Task: estimate the rev-vdW-DF2 result for Sb3AsSeS2 (Cm).
Answer: formation energy -0.06 eV/atom

Task: estimate the HSE06+D3 result for In2AlTeSe2 (Cm) (-2% isotropic strain within the (001) plane).
Answer: longest distance from In to its first shell of neighbours 2.791 Å and strain normal to the (001) plane 1.338 %

Task: estimate the optB88-vdW result for SrHOBr (P63mc).
Answer: lowest optical phonon at the zone centre (negative if imaginary) 31.18 cm⁻¹

Task: estimate the DFT-HSE06 result for LiGaSTe (Cc).
Answer: elastic Debye temperature 248.5 K

Task: estimate the r2SCAN+D3(BJ) result for Se (elemental selenium) (Cmme).
Answer: volume 29.7 Å³/atom
Experimentally, Se (P21/c) has a volume of 29.25 Å³/atom (150 K, diffraction).

Q: What does PBEsol+SOC give for Cr3Au (Pm-3n)?
A: The density of states within about 0.2 eV of the Fermi level is 1.161 states/eV per atom.

Task: estimate the DFT (LDA) result for NaCl-type neptunium monoselenide.
Answer: magnetic moment 1.94 μB/atom

Q: What does EAM (force field) give for MgTi3Pt4 (R-3m)?
A: The lowest optical phonon at the zone centre (negative if imaginary) is 61.61 cm⁻¹.

Q: What does r2SCAN+D3(BJ) give for C26H26S2 (P-1) (at 2 GPa)?
A: The lowest optical phonon at the zone centre (negative if imaginary) is 70.67 cm⁻¹.

Q: What does DFT-HSE06 give for delafossite copper(I) gallium oxide (sheared by +3.38% between the [1-100] and [0001] axes)?
A: The electron effective mass is 0.46 m_e.

Q: What does DFT (LDA) give for ThCr2Si2-type BaRu2As2 (cell parameters taken from BaMn2As2)?
A: The density of states within about 0.2 eV of the Fermi level is 0.523 states/eV per atom.

Task: estimate the DFT-PBEsol result for Zr2Mo2CrC5 (R3m) (uniaxial [0001] strain of +2%).
Answer: volume 10.8 Å³/atom

Task: estimate the DFT-r2SCAN result for Ti3Pd3Si2Ge (P-6).
Answer: density of states within about 0.2 eV of the Fermi level 0.500 states/eV per atom

Task: estimate the DFT-HSE06 result for ScAgSi2 (P4/nmm).
Answer: bulk modulus 98 GPa

Q: What does DFT-r2SCAN give for AgPtB (P-3m1)?
A: The volume is 13.4 Å³/atom.

Q: What does DFT-r2SCAN give for La4Ge2SSe (P2/m)?
A: The lattice constant a is 7.548 Å, the lattice constant b is 4.366 Å, the lattice constant c is 7.570 Å, the density is 5.733 g/cm³ and the mean distance to the nearest neighbour is 3.066 Å.

Task: estimate the DFT-r2SCAN result for Mg4Zn3O7 (R3m) (-3% isotropic strain within the (11-20) plane).
Answer: calculated smallest direct gap 3.237 eV

Task: estimate the PET-OMat-S (machine-learned potential) result for PtNi3Ge2 (P4mm) (remark: without LO-TO splitting).
Answer: highest zone-center phonon 299 cm-1

Q: What does DFT-PBEsol give for UCo2 (Fd-3m)?
A: The spin polarisation near the Fermi level is 24.86 %.

Task: estimate the DFT-PBEsol result for SrNi2Ga2 (I4/mmm) (remark: without LO-TO splitting).
Answer: highest zone-center phonon 251 cm-1

Task: estimate the HSE06+BSE result for CBr3F3Ge (C2/m) (at 2 GPa).
Answer: binding energy of the lowest direct exciton 1.583 eV, energy of the lowest bright exciton 3.471 eV and refractive index at 589 nm with excitons 1.873

Q: What does DFT-PBEsol give for La2ZnPtO6 (C2/m) (remark: doubtful)?
A: The electron effective mass is 1.56 m_e.

Task: estimate the DFT-HSE06 result for SrHfP2O8 (P-3).
Answer: onset of strong absorption (10 per μm) 6.942 eV, reflectance at 589 nm 6.911 %, refractive index at 589 nm 1.713, extinction coefficient at 589 nm 0.000, refractive index at 193 nm 2.025 and extinction coefficient at 193 nm 0.069

Task: estimate the r2SCAN+rVV10 result for Cr4AgZnO8 (F-43m).
Answer: density of states within about 0.4 eV of the Fermi level 0.313 states/eV per atom and spin polarisation near the Fermi level 99.62 %

Task: estimate the PET-MAD-S 1.6 (machine-learned potential) result for Sc4Ru3Pd (I41/amd).
Answer: formation energy -0.74 eV/atom

Q: What does DFT-PBEsol give for Mg3Y4Sn (R-3m)?
A: The volume is 25.9 Å³/atom.

Task: estimate the optB88-vdW result for a 2D sheet of ordered W0.5Mo0.5Te2.
Answer: work function 4.71 eV

Task: estimate the r2SCAN+D3(BJ) result for C26H16O2 (P21/c) (+3% biaxial strain in the (010) plane, other dimensions held).
Answer: hole mass (harmonic mean over directions) 2.325 m_e

Task: estimate the HISS result for TmCuGe (P63mc).
Answer: magnetic moment 0.67 μB/atom

Task: estimate the DFT-HSE06 result for Cu4Al2InBS8 (C2) (-0.5% biaxial strain in the (001) plane).
Answer: calculated band gap 2.68 eV

Task: estimate the PET-OMat-S (machine-learned potential) result for NiPdHg2 (P4/mmm).
Answer: lowest optical phonon at the zone centre (negative if imaginary) 60.98 cm⁻¹

Task: estimate the B1WC result for Rb3CrH6 (Fm-3m).
Answer: volume 16.6 Å³/atom